{"compound": "ZrNi₂Si₂", "space_group": "I4/mmm, tetragonal", "system": "-1.5% equibiaxial strain in (110)", "method": "HSE12s", "theoretical E_g [eV]": 0.0}
{"compound": "LaAgAs", "space_group": "P6₃/mmc, hexagonal", "method": "HSE06", "theoretical E_g [eV]": 0.0}
{"compound": "BeCdO₂", "space_group": "I4̄2d, tetragonal", "system": "pressure: 6 GPa", "method": "QSGW", "theoretical E_g [eV]": 4.1}
{"compound": "SnSe2", "space_group": "I-42d", "system": "-4.5% uniaxial strain along [110]", "lab value": "SnSe2 (P-3m1): band gap 1.03 eV (n-type)", "method": "HSE06", "theoretical E_g [eV]": 2.2}
{"compound": "Ga2NAs", "space_group": "P-4m2", "system": "on the lattice of Ga2NP", "method": "TASK", "theoretical E_g [eV]": 0.8}
{"compound": "Rb2TeBr4", "space_group": "I4/mmm", "system": "on the lattice of Rb2SeBr4", "method": "HSE06", "theoretical E_g [eV]": 2.8}
{"compound": "Sr₈Co₃Ru", "space_group": "Pm3̄m, cubic", "system": "in the unit cell of Sr₈RuIr₃", "method": "HSE06", "theoretical E_g [eV]": 0.0}
{"compound": "Mg₂PbS₃", "space_group": "P3̄m1, trigonal", "method": "DSH", "theoretical E_g [eV]": 2.0}
{"compound": "MgS", "space_group": "C2/m", "method": "B3PW91", "theoretical E_g [eV]": 4.2}
{"compound": "Ga₇P₃As₃Sb", "space_group": "R3m, rhombohedral", "method": "HISS+SOC", "theoretical E_g [eV]": 0.6}
{"compound": "CsK₃H₄", "space_group": "I4/mmm, tetragonal", "system": "pressure: 3 GPa", "method": "TASK", "theoretical E_g [eV]": 4.6}
{"compound": "Sc2O3", "space_group": "R-3", "lab value": "Sc2O3 (Ia-3): band gap 6.0 eV (approximate)", "method": "GW (G₀W₀@HSE06)", "theoretical E_g [eV]": 7.0}
{"compound": "Sr₂Bi₂O₂S₃", "space_group": "C2/m, monoclinic", "method": "HSE06", "theoretical E_g [eV]": 2.1}
{"compound": "Ba₂ScSbO₆", "space_group": "Fm3̄m, cubic", "lab value": "band gap 4.2 eV (powder, diffuse reflectance)", "method": "evGW@r²SCAN", "theoretical E_g [eV]": 6.6}
{"compound": "cubic double perovskite Sr₂AlTaO₆", "system": "uniaxially strained by +2.4% along [001]", "method": "HSE06", "theoretical E_g [eV]": 5.2}
{"compound": "BaCa₄Bi₂O₂", "space_group": "Pmm2, orthorhombic", "method": "r2SCAN", "theoretical E_g [eV]": 0.6}
{"compound": "Co2RuSi2", "space_group": "I4/mmm", "system": "+2% biaxial strain in the (001) plane, other dimensions held", "method": "HSE06", "theoretical E_g [eV]": 0.0}
{"compound": "MgZrIrNi", "space_group": "F4̄3m, cubic", "method": "BLYP+SOC", "theoretical E_g [eV]": 0.0}
{"compound": "BaRh₂Si", "space_group": "R3̄m, rhombohedral", "method": "PBEsol", "theoretical E_g [eV]": 0.0}
{"compound": "Cd₂HgZn₃Se₆", "space_group": "P3m1, trigonal", "method": "r2SCAN", "theoretical E_g [eV]": 0.7}
{"compound": "MgGa₂Se₄", "space_group": "I4̄, tetragonal", "lab value": "band gap 2.96 eV (defect chalcopyrite-like, tetragonal, powder, 300 K, UV-Vis-NIR diffuse reflectance)", "method": "HSE06", "theoretical E_g [eV]": 2.9}
{"compound": "MgMoN₂", "space_group": "P6₃/mmc, hexagonal", "system": "uniaxially strained by +0.8% along [112̄0]", "method": "LDA", "theoretical E_g [eV]": 0.7}
{"compound": "Sb₂Se₂S", "space_group": "C2/m, monoclinic", "lab value": "Sb2Se2S (alloy, Pnma): band gap 1.25 eV (nanostructure, optical absorption)", "method": "LDA", "remark": "doubtful: the k-points may have missed a band edge, or a crossing of bands", "theoretical E_g [eV]": 0.4}
{"compound": "AlN", "space_group": "R3m", "lab value": "AlN (phase not stated): band gap 6.2 eV (extrapolated to 0 K, Varshni fit)", "method": "HSE06", "theoretical E_g [eV]": 5.2}
{"compound": "Mg₃ZnO₄", "space_group": "Imm2, orthorhombic", "system": "pressure: 12 GPa", "method": "mBJ", "theoretical E_g [eV]": 4.8}
{"compound": "full-Heusler Co₂FeAl", "method": "r²SCAN+rVV10", "theoretical E_g [eV]": 0.0}
{"compound": "monoclinic ZnWO₄", "system": "uniaxially strained by +2.4% along [001]", "method": "HSE06", "theoretical E_g [eV]": 4.4}
{"compound": "KAl₂BiO₆", "space_group": "R3, rhombohedral", "system": "pressure: 8 GPa", "method": "evGW0@r²SCAN", "theoretical E_g [eV]": 2.0}
{"compound": "RbLi₂As", "space_group": "R3̄m, rhombohedral", "method": "sX-LDA", "theoretical E_g [eV]": 0.7}
{"compound": "In₃GaP₃Sb", "space_group": "R3m, rhombohedral", "system": "uniaxially strained by -1.5% along [11̄00]", "method": "LDA", "theoretical E_g [eV]": 0.0}
{"compound": "GaBNAs", "space_group": "P6̄m2, hexagonal", "system": "+0.5% equibiaxial strain in (0001)", "method": "HSE06+D3(BJ)", "theoretical E_g [eV]": 0.4}
{"compound": "PtGe₄S₂Se₃", "space_group": "R3m, rhombohedral", "method": "HSEsol", "theoretical E_g [eV]": 0.0}